DFT results

At the r2SCAN level, In$_{5}$AsSb$_{4}$ (space group R$\bar{3}$m, No. 166) (at p = 2 GPa) shows an a of 4.177 Å, a lattice parameter c of 52.24 Å, a ρ of 7.171 g/cm³, an average nearest-neighbour interatomic distance of 2.947 Å, a shortest Sb–X distance (X in the first shell) of 2.977 Å and a maximum first-shell Sb–neighbour separation r$_{max}$ of 3.038 Å.
In experiments on Ag2O3 (Fdd2), a = 10.49, b = 12.869, c = 3.664 Å (diffraction, on the paper's own axes). In experiments on unstrained Ag2O3 (Fdd2), the density is 7.084 g/cm³. At the r2SCAN level, silver(III) oxide (Ag$_{2}$O$_{3}$) (space group Fdd2, No. 43) (+2% equibiaxial strain in (100)) shows an a of 10.35 Å, a unit-cell parameter b of 13.18 Å, a lattice parameter c of 3.755 Å, a ρ of 6.840 g/cm³, an average nearest-neighbour interatomic distance of 1.989 Å and a shortest Ag–X distance (X in the first shell) of 1.962 Å.
At the HSE06+D3 level, SbSe$_{2}$ (space group C2/m, No. 12) shows an a of 11.32 Å, a unit-cell parameter b of 4.023 Å, a lattice parameter c of 8.024 Å, a ρ of 5.439 g/cm³, an average nearest-neighbour interatomic distance of 2.499 Å and a lattice angle β of the conventional cell of 110.8 degrees.
When unstrained Nb2O5 (monoclinic) is measured, the density is 4.6 g/cm³. According to r2SCAN, niobium pentoxide (Nb$_{2}$O$_{5}$) (space group Pmma, No. 51) (+1% equibiaxial strain in (001)) has an a of 7.439 Å, a unit-cell parameter b of 3.877 Å, a lattice parameter c of 6.147 Å, a ρ of 4.980 g/cm³, an average nearest-neighbour interatomic distance of 1.939 Å and a shortest O–X distance (X in the first shell) of 1.912 Å.
At the PBEsol level, CoMnS$_{3}$ (space group P2$_{1}$/m, No. 11) shows an a of 5.830 Å, a unit-cell parameter b of 3.262 Å, a lattice parameter c of 7.789 Å, a ρ of 4.854 g/cm³, an average nearest-neighbour interatomic distance of 2.224 Å and a lattice angle β of the conventional cell of 104.1 degrees.
At the PBEsol level, RbKN6 (space group I422) shows an a of 6.173 Å, a lattice parameter c of 7.269 Å, a ρ of 2.501 g/cm³ and an average nearest-neighbour interatomic distance of 1.642 Å.
In the lab, PbO (Pbcm) shows a = 5.893, b = 5.49, c = 4.753 Å (orthorhombic beta, powder, 295 K, Pbcm setting, neutron diffraction, on the paper's own axes) and a density of 9.641 g/cm³ (massicot (β), X-ray density). According to r2SCAN+rVV10, β-lead(II) oxide (space group Pbcm, No. 57) has an a of 5.921 Å, a unit-cell parameter b of 5.503 Å, a lattice parameter c of 4.721 Å, a ρ of 9.637 g/cm³, an average nearest-neighbour interatomic distance of 2.233 Å and a shortest Pb–X distance (X in the first shell) of 2.233 Å.
Measurements on Pb2SiO4 (P2/m) at ambient pressure find a density of 7600 kg/m³. At the r2SCAN level, lead orthosilicate (Pb$_{2}$SiO$_{4}$) (space group Pnma, No. 62) (at p = 5 GPa) shows an a of 7.215 Å, a unit-cell parameter b of 5.479 Å, a lattice parameter c of 10.01 Å, a ρ of 8.500 g/cm³, an average nearest-neighbour interatomic distance of 1.835 Å and a shortest O–X distance (X in the first shell) of 1.621 Å.
As measured, BaTiO3 (P4mm) has a = 3.992 Å (perovskite) and a density of 6.017 g/cm³ (theoretical (fully dense) density). At the r2SCAN level, tetragonal barium titanate shows an a of 3.981 Å, a lattice parameter c of 4.083 Å, a ρ of 5.982 g/cm³, an average nearest-neighbour interatomic distance of 2.095 Å, a shortest O–X distance (X in the first shell) of 1.844 Å and a maximum first-shell O–neighbour separation r$_{max}$ of 1.996 Å.
At the r2SCAN+rVV10 level, ScGe$_{2}$SbTe$_{5}$ (space group P3m1, No. 156) (+1% equibiaxial strain in (0001)) shows an a of 4.247 Å, a lattice parameter c of 16.96 Å, a ρ of 5.957 g/cm³, an average nearest-neighbour interatomic distance of 2.933 Å, a shortest Sc–X distance (X in the first shell) of 2.886 Å and a maximum first-shell Sc–neighbour separation r$_{max}$ of 3.039 Å.
According to PBEsol, Hf$_{2}$Zr$_{4}$FeSn$_{2}$ (space group Amm2, No. 38) has an a of 3.398 Å, a unit-cell parameter b of 13.70 Å, a lattice parameter c of 7.931 Å, a ρ of 9.134 g/cm³ and an average nearest-neighbour interatomic distance of 2.792 Å.
At the HSE06 level, Ca$_{4}$Zr$_{3}$O$_{10}$ (space group I4/mmm, No. 139) shows an a of 4.103 Å, a lattice parameter c of 28.33 Å, a ρ of 4.135 g/cm³ and an average nearest-neighbour interatomic distance of 2.159 Å.